| Formula | Space group | System | Method | Remark | Result | measured |
|---|---|---|---|---|---|---|
| Al₃Ni₄Ta | Im3̄m, No. 229 | - | DFT-r2SCAN | - | orientationally averaged coefficient of linear thermal expansion α_L at room temperature from fully quasiharmonic r²SCAN calculations 12.6 ×10⁻⁶ K⁻¹; fraction of the positive contribution to thermal expansion canceled by modes with negative Grüneisen parameters at room temperature (r2SCAN) 0.00 % | - |
| Co21Ge2B6 | Fm-3m | - | DFT-r2SCAN | - | modulus of elasticity in shear 89 GPa; modulus of elasticity 236 GPa | - |
| Sn₂CuSb₃ | Cc, No. 9 | - | r2SCAN+rVV10 | - | E_f 0.03 eV/atom | - |
| Ga₃InTe₄ | I422, No. 97 | - | DFT-r2SCAN | - | E_f -0.30 eV/atom | - |
| germanium disulfide | P6₃mc, No. 186 | - | optB86b-vdW | - | E_f -0.27 eV/atom | GeS2 (P21/c): formation enthalpy = -125 kJ/mol (at 298 K, by fluorine bomb calorimetry) |
| Cd5Se4S | P3m1 | - | DFT-r2SCAN | - | ρ_calc 5.37 g/cm³; signed distance to the hull of all other phases (positive above) 5 meV atom⁻¹; cohesive energy per atom 2.61 eV/atom | - |
| TiSn2O4 | P42/mbc | temperature: 300, mass of: Sn, mass: 40.0 | Boltzmann equation in r2SCAN+U, with Sn's mass set to 40 | - | coherence fraction κ_C/κ_L at room temperature (r2SCAN+U, BTE, one element's mass changed) 11.22 %; four-phonon scattering fraction for heat-carrying phonons at room temperature (BTE, r2SCAN+U, one element's mass changed) 10.2 %; Λ_50 at room temperature (phonon BTE, r2SCAN+U, mass of one element changed) 47.4 nm; lattice thermal conductivity along the a axis at room temperature from the Boltzmann transport equation using r²SCAN+U, with the mass of one element altered 3.95 W m-1 K-1; b-axis κ_L at room temperature (r2SCAN+U, phonon BTE, one element's mass altered) 3.95 W m-1 K-1; r²SCAN+U Boltzmann transport lattice thermal conductivity κ_lat along c at room temperature with one element assigned a different mass 8.30 W m-1 K-1 | - |
| ScSbTe | Pnma, No. 62 | - | HSEsol | - | calculated bandgap 0.20 eV | - |
| K3BAs2 | C2/c | - | DFT-HSE06 | - | HSE06-calculated position of the strongest infrared absorption line 984 1/cm; band strength A of the most intense infrared absorption with the HSE06 hybrid functional 1674 km/mol per formula unit; total IR intensity per unit volume (HSE06) 11.94 km/mol per Å³; HSE06 intensity of the strongest IR band as a share of the total IR intensity 74 %; highest Γ-point phonon frequency without LO–TO splitting (HSE06) 988 1/cm | - |
| GaIn₃O₆ | R3̄, No. 148 | - | r2SCAN+rVV10 | - | largest longitudinal-mode acousto-optic figure of merit 2.52 10⁻¹⁵ s³/kg; max. Brillouin FOM (n⁷p²/ρv) 115 10⁻⁹ m² s/kg; pressure dependence of the mean index of refraction d⟨n⟩/dP -4.12 10⁻³ per GPa; maximum stress-optic constant C 4.02 per TPa | - |
| NiTi₄C₂ | Cmcm, No. 63 | (131) slab, non-spin-polarized | DFT-r2SCAN | - | surface energy γ 2.34 J/m² | - |
| V₆O₁₁ | P1̄, No. 2 | - | derived from displacements and Berry phases for the dielectric response (r2SCAN+U) | - | ω_min of the polar optical modes 124 1/cm | - |
| N | R-3c | - | r2SCAN+D4 | - | net magnetic moment μ 0.00 μB per atom | - |
| vacancy-ordered double perovskite cesium hexachlorotungstate(IV) | - | - | r2SCAN+rVV10 | - | bulk modulus K 16 GPa | - |
| Tl2HgSnTe4 | I-42m | - | DFT-r2SCAN | - | ρ_calc 7.58 g/cm³; signed distance to the hull of all other phases (positive above) -6 meV atom⁻¹; cohesive energy per atom 2.42 eV/atom | - |
| CuZnAuSiTe4 | I-4 | (001) surface | r2SCAN+rVV10 | may be polar | surface energy γ 0.46 J/m² | - |
| ZnMgSeS | P3m1, No. 156 | - | Boltzmann equation in r2SCAN | - | Wigner coherence term as a fraction of the total lattice thermal conductivity at room temperature (r2SCAN, Boltzmann transport) 0.40 %; max/min LTC anisotropy at room temperature (DFT-r2SCAN + BTE) 1.38; minimum principal component of κ_ph(300 K) from the BTE at the r²SCAN level 13.62 W m-1 K-1; mean fractional phonon linewidth at room temperature from r²SCAN Boltzmann transport calculations 1.03 %; orientation-averaged phonon thermal conductivity at room temperature from r²SCAN Boltzmann transport calculations 17.11 W m-1 K-1 | - |
| GaCuEr₂ | P4/mmm, No. 123 | - | linear response in r2SCAN | - | electron-phonon coupling parameter λ_el-ph 0.48 | - |
| BiCd₄O₁₀B₃ | Cm, No. 8 | temperature: 300 | PET-MAD, anharmonic (SCPH), at 300 K, on a structure that the potential relaxed and DFT didn't | - | volume at room temperature from SCPH with a machine-learned potential 12.37 Å³/atom | volume = 12.21 Å³/atom (293 K, diffraction) |
| Sb₈S₃ | R3̄m, No. 166 | - | r2SCAN+D4 | - | net magnetic moment μ 0.00 μB per atom | - |
| Zn₄TeSe₃ | I4̄2m, No. 121 | - | r2SCAN+rVV10 with the gap of HSE06, with independent particles | - | highest principal refractive index n_max (λ → ∞) 2.55; single-oscillator energy E_0 5.6 eV | - |
| ZnCd₂Se₂S | Cmc2₁, No. 36 | - | DFT-HSE06 | - | atomic volume 25.7 Å³/atom | - |
| AuPd₂Te₆ | C2/m, No. 12 | - | rev-vdW-DF2 | - | atomic volume 25.2 Å³/atom | - |
| Bi₂SnSr₂ | Immm, No. 71 | - | r2SCAN+rVV10 | - | net magnetic moment μ 0.00 μB per atom | - |